Task: estimate the the learned potential PET-OMATPES (at r2SCAN+U's structures) result for Rb₂Fe₃U₂O₁₀ (space group #1).
Answer: ML-potential energy difference with respect to the mixture or the alternative candidate 101 meV/atom and ML-potential pressure P at the DFT lattice parameters -1.3 GPa

Q: What does PBE+U give for K₂MgCrF₆ (space group #123)?
A: The formation energy from the elements is -3.23 eV atom⁻¹.

Task: estimate the DFT (r2SCAN) result for Y₂MgGe₂ (space group #127).
Answer: volumetric mass density 5.16 g/cc, energy relative to competing phases -26 meV/atom, cohesive energy Ec 4.42 eV atom⁻¹ and N(EF) 0.25 per eV per atom

Task: estimate the DFT (r2SCAN) result for Li₃CrH₅ (space group #127).
Answer: atomic volume 8.1 A^3/atom

Q: What does DFT (r2SCAN) give for CaPtSn (space group #62)?
A: The net Bader charge of platinum is -1.60 e.

Experiment gives GeTe (rhombohedral, R3m) a highest zone-centre phonon of 122 cm⁻¹ (A1 mode, Raman).
Q: What does PET-MAD, harmonic (on a structure that the potential relaxed and DFT didn't) give for cubic GeTe (space group Fm-3m)?
A: The MLIP-predicted lowest ω_opt(Γ) (< 0 if imaginary) is -101 1/cm, the highest Γ-point phonon frequency without LO-TO splitting (machine-learning potential) is -101 1/cm, the lowest phonon frequency at cell-doubling wavevectors from a machine-learning potential (negative if imaginary) is -65 1/cm, the largest imaginary phonon frequency from a machine-learning potential (given as negative, 0 if none) is -101 1/cm and the highest phonon wavenumber calculated with a machine-learning force field is 175 1/cm.

Task: estimate the r2SCAN+rVV10 result for Ra2BaCl6 (space group P-3m1).
Answer: volumetric mass density 4.36 g/cc, energy relative to competing phases 17 meV/atom and cohesive energy Ec 4.47 eV atom⁻¹

Task: estimate the PBEsol+DMFT at 1200 K result for CrRuSbO6 (space group P42nm) (double counting: following, kelvin: 1200).
Answer: relative DMFT spectral weight of the magnetic ions at the poorer gap edge (taken as 0 for no gap or a gap set by a wide band) 77 %

Task: estimate the HSEsol result for CsTlTi₂O₅ (space group #8).
Answer: magnetic moment 0.00 μB/atom

Q: What does hybrid DFT (HSE06) give for PtTeCl₂ (space group #12)?
A: The computed min. direct gap is 2.51 eV.

Q: What does rev-vdW-DF2 give for sodium trifluorostannate (NaSnF₃) (space group #148)?
A: The atomic volume is 19.5 A^3/atom.

Q: What does r2SCAN+U give for Cs₂PaUO₆ (space group #225)?
A: The atomic volume is 17.1 A^3/atom.

Task: estimate the r2SCAN+rVV10 result for Cs₂AgSbF₆ (space group #129) (no spin).
Answer: atomic volume 19.8 A^3/atom

Experimentally, CuScS2 (P3m1) has a band gap of 1.8 eV (optical absorption).
Task: estimate the r2SCANh result for CuScS₂ (space group #156).
Answer: computed band gap Eg 1.77 eV

Task: estimate the r2SCAN+rVV10 result for CaCd₂S₃ (space group #164).
Answer: formation energy from the elements -1.31 eV atom⁻¹

Q: What does PBEsol+DMFT at 600 K with a fixed double counting, paramagnetic give for ThMnNi₄ (space group #65) (double counting: fixed, kelvin: 600)?
A: The DMFT bandgap Eg in the PM phase is 0.0 eV, the maximum persistent local magnetic moment along one axis in the paramagnetic state (DMFT) is 3.3 μB and the max. local √⟨m_z²⟩ (DMFT) is 3.53 μB.